Simulation summary

Within PBEsol, orthorhombic Li<sub>3</sub>MnPt<sub>4</sub> in Pmmm, no. 47 is found to have a net moment of 0.51 μB per atom.

Within vdW-DF3-opt1, trigonal S<sub>6</sub>TiZr<sub>2</sub> in P-31m, no. 162 (ordered P-31m structure with 33% unlike-atom pairs) (remark: doubtful: it includes the strain energy of another functional's geometry) is found to have an energy of formation of -1.63 eV per atom.

Tl2Te in P-3m1 was studied in r²SCAN, where its computed smallest direct gap equals 0.969 eV.

Within PET-OMat-S (machine-learned potential), hexagonal LiS in P6<sub>3</sub>/mmc, no. 194 ((0001) plane strained biaxially by +3%) is found to have an energy relative to the unstrained cell of 7.690 meV/atom and a mean in-plane stress, positive in tension of 2.411 GPa.

Within r²SCAN, orthorhombic Fe<sub>5</sub>NiPt<sub>4</sub> in Pmmm, no. 47 ((001) plane strained biaxially by +1.2%) is found to have a density of states within about 0.2 eV of the Fermi level of 0.619 states/eV per atom, a spin polarisation near the Fermi level of -57.08 %, a largest spin moment on one atom of 3.307 μB, an energy relative to the unstrained cell of 4.771 meV/atom and a mean in-plane stress, positive in tension of 4.384 GPa.

orthorhombic HgLi<sub>2</sub>S<sub>2</sub>SnTe<sub>2</sub> in Ama2, no. 40 was studied in PBEsol, where its computed band gap equals 0.00 eV.

tetragonal Ge<sub>3</sub>Mg<sub>4</sub>Sr in P4/mmm, no. 123 was studied in MACE-MPA-0 (machine-learned potential) (remark: without LO-TO splitting), where its top optical phonon equals 254 cm⁻¹.

hexagonal Al<sub>2</sub>CuPtTi<sub>2</sub> in P-6m2, no. 187 was studied in EAM (force field), where its volume equals 16.0 Å³ per atom.

Within DSH, vacancy-ordered double perovskite Cl<sub>6</sub>Cs<sub>2</sub>Pt in Fm-3m, no. 225 (+0.8% strain applied along the [110] axis) is found to have a computed smallest direct gap of 5.147 eV. As measured, unstrained Cl6Cs2Pt (Fm-3m) has an optical gap of 2.16 eV (powder).

rhombohedral BaCoCu<sub>2</sub> in R-3m, no. 166 was studied in PBEsol, where its energy of formation equals 0.19 eV per atom.

Within PBEsol, tetragonal CrHfIr<sub>6</sub> in P4/mmm, no. 123 (in the HfCrPt<sub>6</sub> lattice) is found to have a mean distance to the nearest neighbour of 2.719 Å and a mean distance from the Ir site to its 12 nearest neighbours of 2.777 Å.

monoclinic CoCuO<sub>7</sub>P<sub>2</sub> in C2, no. 5 (P = 4 GPa) was studied in PBEsol, where its longest distance from Co to its first shell of neighbours equals 2.068 Å and its change in volume equals -2.834 %.

PdAu5Cu4 in Cmmm was studied in PET-OMat-S (machine-learned potential), where its volume equals 15.2 Å³ per atom.

monoclinic Al<sub>2</sub>O<sub>4</sub>Sr ((100) plane strained biaxially by -0.5%) was studied in HSE06, where its computed smallest direct gap equals 6.070 eV. As measured, unstrained Al2O4Sr (P21) has a band gap of 6.5 eV.

Within r²SCAN+rVV10, hexagonal MoN<sub>4</sub>TiV<sub>2</sub> in P-6m2, no. 187 (in the V<sub>2</sub>MoCrN<sub>4</sub> lattice) is found to have a density of states within about 0.2 eV of the Fermi level of 0.516 states/eV per atom.

Within r²SCAN, orthorhombic As<sub>4</sub>Bi<sub>5</sub>Te in Immm, no. 71 is found to have a density of 8.607 g/cm³, a mean distance to the nearest neighbour of 2.933 Å, a lattice constant a of 4.170 Å, a lattice constant b of 6.074 Å, a lattice constant c of 22.43 Å and a mean distance from the Bi site to its 6 nearest neighbours of 3.059 Å.

tetragonal Mg<sub>2</sub>Pb<sub>2</sub>SSe<sub>3</sub> in P4mm, no. 99 (P = 6 GPa) was studied in PBEsol, where its volume equals 22.1 Å³ per atom.

PbZrO3 in P21/m was studied in r²SCAN, where its density equals 8.218 g/cm³, its mean distance to the nearest neighbour equals 2.127 Å, its lattice constant a equals 5.632 Å, its lattice constant b equals 3.486 Å, its lattice constant c equals 7.174 Å and its β of the conventional cell equals 96.30 °. Experimentally, PbZrO3 (Pbam) has a density of 8.3 g/cm³.

Within MACE-MPA-0 (machine-learned potential), tetragonal Fe<sub>2</sub>MnNi<sub>2</sub>Pd in P4mm, no. 99 is found to have a volume of 12.7 Å³ per atom.

trigonal B<sub>2</sub>S<sub>3</sub> in P3<sub>1</sub>21, no. 152 was studied in r²SCAN (remark: doubtful), where its mean electron mass equals 1.65 electron masses.

tetragonal AuCu<sub>2</sub>Li in I-4m2, no. 119 was studied in r²SCAN, where its computed band gap equals 0.00 eV.

hexagonal GeMn<sub>3</sub> in P6<sub>3</sub>/mmc, no. 194 (P = 8 GPa) was studied in LDA, where its computed band gap equals 0.00 eV. Experimentally, GeMn3 (phase not stated) at ambient pressure has a band gap of 0 eV (a metal, no gap).

Within TASK, beta-Al<sub>2</sub>O<sub>5</sub>Ti (+1% strain applied along the [001] axis) is found to have a hole mass (harmonic mean over directions) of 1.104 m_e.

tetragonal As<sub>2</sub>GePb in I-42d, no. 122 (P = 2 GPa) was studied in PBE0, where its computed band gap equals 0.78 eV.

YAuOS in Cmme (+2% biaxial strain in the (001) plane, other dimensions held) was studied in r²SCAN, where its mean electron mass equals 1.03 electron masses.

hexagonal BaSi<sub>2</sub>SrZn<sub>2</sub> in P-6m2, no. 187 was studied in PET-OMAD-S (machine-learned potential), where its energy of formation equals -0.41 eV per atom.

Ca4In4AsP3 in Pm was studied in PBEsol, where its volume equals 25.0 Å³ per atom.

Within LDA, CH3GeNO in Pnma (at 6 GPa) is found to have a mean electron mass of 1.00 electron masses.

Ga4BP5 in R3m was studied in HSE12, where its volume equals 18.5 Å³ per atom.

Within r²SCAN, tetragonal BaCo<sub>4</sub>P<sub>8</sub>Sr in P4/mmm, no. 123 (P = 3 GPa) is found to have a computed band gap of 0.00 eV.

Within LAK, alpha-O<sub>2</sub>Te ((001) plane strained biaxially by +1%) is found to have an onset of strong absorption (10 per μm) of 3.912 eV, a reflectance at 589 nm of 15.57 %, a refractive index at 589 nm of 2.303, an extinction coefficient at 589 nm of 0.000, a refractive index at 193 nm of 1.923 and an extinction coefficient at 193 nm of 1.407. In the lab, unstrained O2Te (P41212) shows a refractive index of 2.35.

Within PBEsol, cubic Ga<sub>2</sub>Ir in Fm-3m, no. 225 is found to have a density of states within about 0.2 eV of the Fermi level of 0.428 states/eV per atom and a mean Fermi velocity of 8.686 10⁵ m/s.